First-principles data

Sr2ScTaO6 (P4/mmm) (+1.8% shear strain between [110] and [001]) was studied in DFT (LDA), where its theoretical band-gap energy equals 1.17 eV.
orthorhombic AuTe2I (Pmma) was studied in DFT-PBEsol, where its longest center-to-vertex distance in the I coordination polyhedron equals 4.080 Å.
Within GW (G0W0@PBE), MgCdZnTe3 (P3m1) is found to have a theoretical direct band gap of 1.716 eV.
tetragonal Al2GaInN4 (P-42m) was studied in DFT-PBEsol, where its C33 equals 244.1 GPa, its C44 equals 132.9 GPa, its VRH Poisson's ratio equals 0.279, its estimated Vickers hardness (empirical correlation) equals 14.01 GPa, its speed of sound (longitudinal, polycrystalline) equals 7.656 km s⁻¹ and its polycrystalline transverse sound velocity equals 4.236 km s⁻¹.
orthorhombic Si3Ge2Sn (Imm2) (-1.2% isotropic strain within the (001) plane) was studied in DFT-r2SCAN, where its cell parameter a equals 3.964 Å, its b lattice parameter equals 3.984 Å, its c-axis lattice parameter equals 17.30 Å, its volumetric mass density equals 4.232 g/cc, its mean nearest-neighbour distance equals 2.422 Å and its shortest Sn–neighbor distance in the first coordination shell equals 2.544 Å.
Within PBE0@PBE, monoclinic ordered WSe1.75S0.25 (Cm) is found to have a theoretical direct band gap of 2.340 eV.
Measurements on FeS2 (Pnnm) find a bulk modulus of 146.5 GPa (powder, high-pressure X-ray diffraction). Within PET-OMAD-S (machine-learned potential), marcasite ferrous disulfide (Pnnm) is found to have a K_0 of 163 GPa.
cubic SnAg2Br6 (Fm-3m) was studied in HSE06@PBE, where its theoretical band-gap energy equals 1.57 eV.
Within DFT-PBE, CePtSi2 (Cmcm) (+0.5% biaxial strain in the (100) plane) is found to have a magnetization M of 0.10 μB/atom.
Experiment gives unstrained GaP (zincblende, F-43m) a bulk modulus of 88 GPa. GaP (P63mc) (on the lattice of InP) was studied in PET-OMat-S (machine-learned potential), where its K_0 equals 18 GPa.
Within DFT-PBEsol, HfTa3Cr2C6 (C2) (spins ferromagnetic) is found to have a magnetization M of 0.32 μB/atom.
A sheet of H2CdO2 (+1% biaxial strain in its plane) was studied in HSE06@PBE, where its theoretical direct band gap equals 3.881 eV.
monoclinic Ni2CoPtSi4 (Pm) (in the PtPdNi2Si4 lattice) was studied in DFT-PBEsol, where its density of states N(E) averaged over approximately E_F ± 0.2 eV equals 0.315 states/eV per atom.
orthorhombic NiCuO2 (Pmmm) was studied in DFT-PBE, where its volumetric mass density equals 6.824 g/cc, its mean nearest-neighbour distance equals 2.108 Å, its cell parameter a equals 2.979 Å, its b lattice parameter equals 2.983 Å, its c-axis lattice parameter equals 4.223 Å and its average nearest-neighbor distance at the 6-coordinate Cu site equals 2.109 Å.
rhombohedral HgCsAs3O6 (R3) (+2% isotropic strain within the (0001) plane) was studied in DFT-r2SCAN, where its cell volume per atom equals 20.7 Å^3/atom.
Within DFT-PBE, MgCo4Ni2Si6 (Cmmm) is found to have a formation enthalpy of -0.45 eV/atom.